Simulation summary

[PET-OMAD-S+D3(BJ) (machine-learned potential)] BiSbSeTe2 (Pm, #6): enthalpy of formation = -0.2 eV per atom
[DFT-PBE] TiTaNbC3 (I4mm), neutral Ti-on-Nb antisite, 30-atom cell, from the pure elements: ΔEf = -0.7 eV
[HSE03] copper chromium disulfide (R3m, #160), neutral H interstitial defect, 28 atoms per supercell: computed largest eigenvalue gap in the neighborhood of the Fermi level = 0.418 eV, computed gap between the highest occupied and lowest unoccupied levels = 0.296 eV, net μ_spin per cell = 20 μ_B, maximum local spin moment = 3.106 μ_B; vs measured: CuCrS2 (R3m): band gap = 0.83 eV (nanostructure, UV-vis-NIR absorption)
[DFT-HSE06] ordered K0.5Li0.5AuS (Amm2, #38): computed electronic band gap = 2.8 eV
[DFT-PBEsol] (100) CoFe surface (Cmmm, #65), film thickness 6.9 Å: density of states within about 0.2 eV of the Fermi energy = 1.058 states/eV per atom, spin polarization ratio near the Fermi energy = -78.24 %, maximum local spin moment = 2.932 μ_B
[DFT-r2SCAN] (111) L12 Pt3Fe surface, film thickness 6.7 Å (remark: not the ground state; doubtful: it includes the strain energy of another functional's geometry): surface energy = 1.7 J m-2
[DFT-PBE] Ga3AlO6 (Cm), neutral Al-on-Ga antisite (site 1 of 3), 30-atom cell: computed largest eigenvalue gap in the neighborhood of the Fermi level = 2.826 eV, computed gap between the highest occupied and lowest unoccupied levels = 2.826 eV; vs measured: Al0.5Ga1.5O3 (alloy, monoclinic beta, C2/m): band gap = 5.15 eV (film, XPS energy loss onset)
[PBE0@PBE] (100) K2PtH4 surface (I4/mmm, #139), film thickness 11.4 Å: computed electronic band gap = 4.6 eV
[DFT-PBEsol] (11-20) HfMoN2 surface (P-6m2, #187), film thickness 8.9 Å: nearest-neighbor distance averaged over all atoms = 2.095 Å, slab thickness between the outermost nuclei = 7.521 Å, minimum interatomic distance = 2.024 Å
[MACE-MPA-0+D3(BJ) (machine-learned potential)] Sr2HfZrO6 (I4/m): ω_max(Γ) of the simulation cell = 793.3 cm^-1
[DFT-r2SCAN] (100) Hf3Ge2 surface (P4/mbm, #127), film thickness 7.1 Å (remark: doubtful: it includes the strain energy of another functional's geometry): surface energy = 2.3 J m-2
[DFT-PBEsol] (11-20) ordered In0.5Al0.5N surface (P3m1, #156), film thickness 5.0 Å: electron affinity (EA) = 4.5 eV
[DFT-PBE] In2AlGaSe4, sheet: nearest-neighbor distance averaged over all atoms = 2.540 Å, distance between the outermost atomic planes = 5.344 Å, lattice constant a = 3.938 Å, cell length b = 6.851 Å, mean bond length at the Ga site for 4-fold coordination = 2.545 Å, mean bond length at the Al site for 4-fold coordination = 2.499 Å
[DFT-PBEsol] (010) Na3In2CoO6 surface (C2/m, #12), film thickness 4.7 Å: surface energy = 1.3 J m-2
[SevenNet-l3i5 (machine-learned potential)] ordered Al1.5In0.5NP (R3m, #160): polycrystalline shear modulus in the Voigt-Reuss-Hill approximation = 30.47 GPa, VRH-averaged elastic modulus E = 82.02 GPa, c11 = 122.1 GPa, c12 = 59.78 GPa, c13 = 66.85 GPa, c33 = 185.8 GPa
[DFT (LDA)] Tl2WCl6 (Fm-3m, #225) (remark: doubtful): density of states within about 0.4 eV of the Fermi energy = 0.648 states/eV per atom
[DFT-PBE] awaruite (Ni3Fe), neutral B interstitial defect, 32 atoms per supercell (remark: doubtful): net μ_spin per cell = 37.45 μ_B
[PET-OMAD-S (machine-learned potential)] (001) orthorhombic KO4Cl surface, film thickness 3.7 Å: surface energy = 0.1 J m-2
[optB88-vdW] 1T-titanium(IV) selenide, two-dimensional crystal, number of layers: 1 (remark: doubtful): electron work function = 5.6 eV
[DFT-r2SCAN] alpha-thorium: bulk modulus K = 55 GPa; vs measured: bulk modulus = 54.2 GPa
[PBE+D3] ordered Cs0.25Rb0.75Cl0.5Br0.5 (I4/mmm, #139): enthalpy of formation = -2.0 eV per atom
[DFT-r2SCAN] Co2NiSi6 (P-3m1, #164), As substituting for Si (next to 1 Co and 3 Ni), As doping level: 16.7%: density of states within about 0.4 eV of the Fermi energy = 0.246 states/eV per atom
[MACE-MPA-0 (machine-learned potential)] GaNbC2 (P63mc), neutral Ga vacancy, 32-atom cell, from the pure elements: ΔEf = 1.9 eV
[rev-vdW-DF2] (111) VIr3 surface (Pm-3m, #221), film thickness 6.6 Å: electron work function = 5.5 eV
[DFT-r2SCAN] Ga5As4Sb (Cm), neutral F interstitial, 30-atom cell: computed gap between the highest occupied and lowest unoccupied levels = 0.000 eV
[optB88-vdW] wurtzite GaP (P63mc), (11-20) surface, 7.7 Å film (remark: doubtful: it includes the strain energy of another functional's geometry): surface energy = 0.8 J m-2; vs measured: GaP (F-43m): surface energy = 0.94 J/m² ((110) face, fracture energy, fracture experiments)
[PBE+D3(BJ)] (11-20) CuPt-ordered In0.5Al0.5P surface (R3m, #160), film thickness 8.0 Å (remark: doubtful: it includes the strain energy of another functional's geometry): surface energy = 0.9 J m-2
[DFT-PBE] InBAsP (I212121, #24): mean bond length at the P site for 2-fold coordination = 2.058 Å
[DFT-r2SCAN] aluminum(III) oxide (R-3, #148), neutral H interstitial defect, supercell of 40 atoms, under oxygen-rich conditions (remark: doubtful: it includes the strain energy of another functional's geometry): ΔEf = 5.3 eV
[HSE06@PBE] InGaS3 (R32, #155): computed minimum vertical band gap = 1.552 eV; vs measured: InGaS3 (P61): band gap = 2.73 eV (imaging spectroscopic ellipsometry)
[MACE-MPA-0 (machine-learned potential)] ditantalum pentoxide (Pbam, #55): volume per atom = 17 Å^3/atom; vs measured: Ta2O5 (Pmmm): volume = 12.73 Å³/atom (diffraction)
[rev-vdW-DF2] MoSeTe (P3m1), sheet, 2 layers (remark: doubtful): average electron effective mass = 0.65 m_0